DFT results

- tetragonal Ge2SiN4 [I-42d, no. 122]: evGW0@PBEsol calculated smallest direct gap 4.642 eV, median energy of the optical transitions 10.94 eV
- orthorhombic Li2HgSiS2Se2 [Fmm2, no. 42]: QSGW calculated smallest direct gap 3.342 eV
- gamma-InSe [R3m, no. 160]: GLLB-SC calculated smallest direct gap 1.117 eV; vs experimental value: smallest direct gap 1.35 eV (rhombohedral)
- orthorhombic CsPbI3 [Cmcm, no. 63]: WC calculated smallest direct gap 2.358 eV
- monoclinic SrZn2PbTe4 [P2/m, no. 10]: TASK calculated smallest direct gap 0.995 eV
- wurtzite-stannite MgCu2SiSe4, +0.5% strain applied along the [010] axis: HSE06 calculated smallest direct gap 2.141 eV
- C14H16Ag2N6O8 [P-1], at 4 GPa: B3LYP calculated smallest direct gap 4.207 eV
- tetragonal BaZrO3 [I4/mcm, no. 140], strained +6.75% in shear between [100] and [001]: DD-r2SCANH calculated smallest direct gap 5.307 eV, median energy of the optical transitions 10.70 eV; vs experimental value: unstrained BaZrO3 (cubic perovskite, Pm-3m): smallest direct gap 5.3 eV (Gamma-Gamma)
- orthorhombic Mg2SiO4 [Cmc2_1, no. 36]: HSE06 calculated smallest direct gap 6.782 eV; vs experimental value: Mg2SiO4 (forsterite, Pnma): band gap 8.8 eV (298 K, approximate value)
- tetragonal VPO5 [P4/nmm, no. 129]: DD-RSH-CAM calculated smallest direct gap 5.098 eV, median energy of the optical transitions 10.09 eV
- BrI [Cmcm], -3% biaxial strain in the (001) plane: HSE06+D3 calculated smallest direct gap 2.443 eV, energy relative to the unstrained cell 2.035 meV/atom, mean in-plane stress, positive in tension -0.213 GPa
- WMo2Se4Te2 [P3m1]: LDA calculated smallest direct gap 0.650 eV
- monoclinic C30H18 [P2_1/c, no. 14], external pressure of 6 GPa: PBE0-1/3 calculated smallest direct gap 4.032 eV
- W2MoS4Te2 [Cm], +2% uniaxial strain along [010]: HSE12s calculated smallest direct gap 1.719 eV
- CO2 [R-3m], at 0.5 GPa: DD-PBE0 calculated smallest direct gap 12.76 eV
- Zr3GeO8 [I-42m]: r²SCAN calculated smallest direct gap 4.746 eV
- triclinic N [P-1, no. 2]: B3PW91 calculated smallest direct gap 9.507 eV; vs experimental value: N2 (Pa-3): optical gap 8.5 eV (film, 6 K, VUV absorption)
- monoclinic CaIn2SiO6 [Cc, no. 9], biaxially strained by -3.6% in the (001) plane: GGA-PBEsol calculated smallest direct gap 2.313 eV
- monoclinic Ag2HgSnSTe3 [Cm, no. 8], biaxially strained by +0.8% in the (010) plane: PBEsol0 calculated smallest direct gap 0.940 eV
- trigonal InAlB2N4 [P3m1, no. 156]: LDA calculated smallest direct gap 0.764 eV
- trigonal Al8P3Sb5 [P3m1, no. 156], constrained to the Ga8P3Sb5 lattice: HSE12s calculated smallest direct gap 0.644 eV
- high tridymite (SiO2), strained +2.4% in shear between [1-100] and [0001]: DSH calculated smallest direct gap 10.55 eV; vs experimental value: unstrained SiO2 (P42/mnm): optical gap 8.75 eV (single crystal, 290 K, optical absorption threshold)
- rhombohedral C6F15P [R-3, no. 148], external pressure of 3 GPa: HSE06+D3 calculated smallest direct gap 6.236 eV
- CF2OS [P21/c], -2.25% biaxial strain in the (010) plane: optB86b-vdW calculated smallest direct gap 3.357 eV
- paraelectric LiTaO3, strained +2.25% in shear between [0001] and [1-100]: GW (G₀W₀@PBE) calculated smallest direct gap 4.681 eV; vs experimental value: unstrained LiTaO3 (R3c): smallest direct gap 4.9 eV (298 K)
- ZnGa2S4 [P-3m1], at 2 GPa: HSE06+D3 calculated smallest direct gap 1.734 eV, hole mass (harmonic mean over directions) 0.555 m_e
- Zn4ScAlO7 [P63/mmc]: HSE06 calculated smallest direct gap 3.673 eV
- monoclinic Mo3S4Se2 [Cm, no. 8], biaxially strained by +1.5% in the (001) plane: LDA calculated smallest direct gap 1.252 eV
- ZnCdTe2 [P-4m2], +1.5% uniaxial strain along [110]: RS-DDH calculated smallest direct gap 1.529 eV
- orthorhombic Ti2N2S [Cmc2_1, no. 36], +1% strain applied along the [001] axis: GW (G₀W₀@r2SCAN) calculated smallest direct gap 2.773 eV
- triclinic Nb2O5 [P-1, no. 2], external pressure of 4 GPa: GW (G₀W₀@HSE06) calculated smallest direct gap 4.719 eV; vs experimental value: Nb2O5 (orthorhombic, Pbam) at ambient pressure: band gap 3.5 eV
- orthorhombic Al2SiO5 [Pnnm, no. 58]: GW (G₀W₀@HSE06) calculated smallest direct gap 8.196 eV, median energy of the optical transitions 16.73 eV; vs experimental value: band gap 9.2 eV (andalusite, 300 K, normal-incidence specular reflectance)